Simulation summary

## V4GaC3 (P63/mmc)
r2SCAN results
electrical resistivity of a square nanowire 8 nm wide at 300 K (r2SCAN, with any SOC correction): 40.7 μΩ-cm
Drude relaxation time at 300 K (r2SCAN, with any spin-orbit correction): 21.6 fs
Ziman resistivity ρe-ph at T = 77 K (r²SCAN plus SOC correction, if any): 2.21 μΩ-cm
unscreened plasma frequency (r2SCAN, spin-orbit corrected where applicable): 2.61 eV
d ln ρe-ph/dT at T = 300 K (r2SCAN, SOC-corrected where applicable): 0.455 % per K
r2SCAN electrical resistivity anisotropy ratio (max/min, including any SOC correction): 3.79

## La7GeP5 (Cmcm)
r²SCAN+rVV10 results
E_f: -1.59 eV atom⁻¹

## Pm4HgS2 (Cmcm)
r²SCAN+rVV10 results
remark: 4f moments left out; the magnetic order is undecided
net magnetization: 0.12 μB/atom

## CaFe2O4-type BaDy2O4
r²SCAN+rVV10 results
remark: 4f moments left out
net magnetization: 0.00 μB/atom

## Au2InGa2 (P63/mmc)
r2SCAN results
vF (rms): 9.93 10⁵ m/s
a-axis plasma frequency: 7.20 eV
intraband plasma frequency for b-axis polarisation: 7.20 eV
Drude plasma frequency for E ∥ c: 4.52 eV

## ilmenite NiTiO3, (10-17)-oriented surface
r2SCAN results
γ_surf: 1.14 J/m²

## Ga2Si4O11 (P-1)
DD-RSH-CAM with spin-orbit coupling results
calculated bandgap: 8.49 eV

## Fe7Ni3 (C2/m)
r2SCAN results
net magnetization: 2.21 μB/atom
expt.: Fe0.7Ni0.3 (alloy): saturation moment per atom = 2.272 μB (2 K, mean moment, mainly bcc with minor fcc before annealing)

## Sn2Te5 (C2/m)
r²SCAN, from the elastic constants results
vL (polycrystal): 2.20 km s⁻¹
polycrystalline transverse sound velocity: 1.28 km s⁻¹
ΘD (elastic): 121 K

## Au2HfIn (Fm-3m)
PBEsol results
density: 15.22 g/cm^3
decomposition energy (negative if stable): 45 meV per atom
DOS at the Fermi level: 0.29 per eV per atom

## MoPt (P4/mmm)
r²SCAN, from the Fermi surface results
average unscreened plasma frequency: 4.37 eV

## Ba2Ag3In (Cm)
r2SCAN results
width of the photon-energy range with indefinite permittivity: 0.00 eV
CIELAB chroma: 7
L* colour parameter: 81
colour coordinate a*: -1
b* value: 7
smallest principal plasma frequency ħω_p: 1.90 eV

## Sc6Al2N (Fm-3m), (311)-oriented surface
r2SCAN results
γ_surf: 1.55 J/m²

## Mg2GaSbO6 (R3)
r2SCAN results
density: 5.38 g/cm^3
decomposition energy (negative if stable): 28 meV per atom
atomization energy per atom: 4.87 eV atom⁻¹

## NaCrSi2O6 pyroxene
r²SCAN+U results
remark: the magnetic order is undecided
net magnetization: 0.30 μB/atom

## BaAuSn (Imm2), (011)-oriented surface
r²SCAN+rVV10 results
γ_surf: 0.63 J/m²

## ZnAuGaS3 (P1)
HSE06 results
Nv*K* (electrons, HSE06): 1
effective mass m* of electrons along the axis of smallest mass from the HSE06 hybrid functional: 0.19 mₑ
HSE06 conduction-band effective mass in the heavy-mass direction: 0.46 mₑ
HSE06 minimum direct CB1–CB2 splitting near the CBM: 1.27 eV
assured electron complexity factor (HSE06): 1
assured electron DOS mass mde calculated with the HSE06 hybrid functional: 0.29 mₑ

## MgP2 (Pna21)
r2SCAN results
E_f: -0.48 eV atom⁻¹

## PrB3O6 (C2/c), (10-1)-oriented surface
r²SCAN+rVV10 results
remark: 4f levels left out
ionization energy: 6.63 eV

## Ba3LaAu4 (P4/mmm)
r2SCAN results
E_f: -0.78 eV atom⁻¹

## sulvanite-type Cu3TaS4 (P-43m)
phonons at Γ and the response to a field (r²SCAN) results
static dielectric constant used in AMSET: 6.1
effective POP energy: 48 meV

## CuPt-ordered GaAlAs2 (R3m)
evGW0 results
calculated bandgap: 2.01 eV

## NiAl2 (Fm-3m)
r2SCAN results
density: 4.18 g/cm^3
decomposition energy (negative if stable): 90 meV per atom
atomization energy per atom: 4.39 eV atom⁻¹
DOS at the Fermi level: 0.42 per eV per atom

## rock-salt ScSb (Fm-3m)
r²SCAN+rVV10 results
volume per atom: 25.1 A^3/atom
expt.: volume = 25.05 Å³/atom (diffraction)